Calculated properties

Task: estimate the r2SCAN+rVV10 result for B2 YIr (Pm-3m).
Answer: cohesive energy 6.81 eV per atom

Task: estimate the r2SCAN+rVV10 result for BiO(IO3) (Pca21).
Answer: cohesive energy 3.43 eV per atom

Q: What does AFQMC give for 2H-SnS2 (P-3m1) (on the r2SCAN+rVV10 structure)?
A: The cohesive energy is 3.65 eV per atom.
In the lab, it shows a cohesive energy of 3.49 eV per atom (heats of formation).

Task: estimate the DFT-r2SCAN result for Ti3SiC2 MAX phase.
Answer: cohesive energy 6.58 eV per atom

Q: What does DFT-r2SCAN give for Bi2WO6 (Pca21)?
A: The cohesive energy is 5.11 eV per atom.

Task: estimate the DFT-r2SCAN result for rhombohedral Sb2Te3 (R-3m).
Answer: cohesive energy 2.50 eV per atom
Experimentally, Sb2Te3 (R-3m) has a cohesive energy of 2.53 eV per atom (heats of formation).

Q: What does r2SCAN+rVV10 give for beta-K3AlF6?
A: The cohesive energy is 4.66 eV per atom.

Task: estimate the diffusion Monte Carlo result for CdCl2 (R-3m) (on the r2SCAN+rVV10 structure).
Answer: cohesive energy 2.49 eV per atom
In the lab, it shows a cohesive energy of 2.57 eV per atom (heats of formation).

Q: What does DFT-r2SCAN give for Ba3Bi2TeO9 (P-3c1)?
A: The cohesive energy is 4.67 eV per atom.

Q: What does DFT-r2SCAN give for matlockite-type SrClF (P4/nmm)?
A: The cohesive energy is 4.93 eV per atom.

Task: estimate the DFT-r2SCAN result for L12 TaRh3 (Pm-3m).
Answer: cohesive energy 6.69 eV per atom

Task: estimate the r2SCAN+rVV10 result for cubic RbBH4 (F-43m).
Answer: cohesive energy 3.20 eV per atom

Task: estimate the DFT-r2SCAN result for 2H-AlN.
Answer: cohesive energy 5.82 eV per atom
In experiments on AlN (P63mc), the cohesive energy is 5.85 eV per atom (with the zero-point energy taken out).

Task: estimate the r2SCAN+rVV10 result for L12 ScRh3.
Answer: cohesive energy 6.06 eV per atom

Task: estimate the r2SCAN+rVV10 result for L21 Co2VGa.
Answer: cohesive energy 4.82 eV per atom

Q: What does DFT-r2SCAN give for Cs2CrO4 (Pnma)?
A: The cohesive energy is 4.47 eV per atom.

Q: What does r2SCAN+rVV10 give for Na2Ti2As2O (I4/mmm)?
A: The cohesive energy is 4.46 eV per atom.

Q: What does r2SCAN+rVV10 give for Na2ZnGe2S6 (Cc)?
A: The cohesive energy is 3.62 eV per atom.

Task: estimate the DFT-r2SCAN result for rhombohedral BiFeO3 (R3c).
Answer: cohesive energy 4.57 eV per atom

Q: What does DFT-r2SCAN give for orthorhombic SrPbO3 (Pnma)?
A: The cohesive energy is 4.56 eV per atom.

Q: What does DFT-r2SCAN give for KLuW2O8 (C2/c)?
A: The cohesive energy is 6.41 eV per atom.

Task: estimate the DFT-r2SCAN result for rock-salt NaH.
Answer: cohesive energy 1.99 eV per atom
In experiments on it, the cohesive energy is 91.7 kcal/mol (atomization energy per formula unit).

Task: estimate the r2SCAN+rVV10 result for antifluorite Mg2Sn (Fm-3m).
Answer: cohesive energy 2.63 eV per atom

Q: What does RPA give for α-SrSiO3 (C2/c) (on the r2SCAN structure)?
A: The cohesive energy is 5.99 eV per atom.

Q: What does DFT-r2SCAN give for TlHgCl3 (Pnma)?
A: The cohesive energy is 2.25 eV per atom.

Q: What does DFT-r2SCAN give for KBaB5O9 (P21/c)?
A: The cohesive energy is 6.45 eV per atom.

Task: estimate the r2SCAN+rVV10 result for L12 ZrRh3.
Answer: cohesive energy 6.60 eV per atom

Q: What does r2SCAN+rVV10 give for η-AuSn4 (Ccce)?
A: The cohesive energy is 3.55 eV per atom.

Q: What does DFT-r2SCAN give for cubic CsPbCl3 (Pm-3m)?
A: The cohesive energy is 3.25 eV per atom.

Q: What does r2SCAN+rVV10 give for CsLu7S11 (Cmce)?
A: The cohesive energy is 5.83 eV per atom.

Q: What does DFT-r2SCAN give for AlOCl (Pmmn)?
A: The cohesive energy is 5.21 eV per atom.

Q: What does DFT-r2SCAN give for MgNi3C (Pm-3m)?
A: The cohesive energy is 4.75 eV per atom.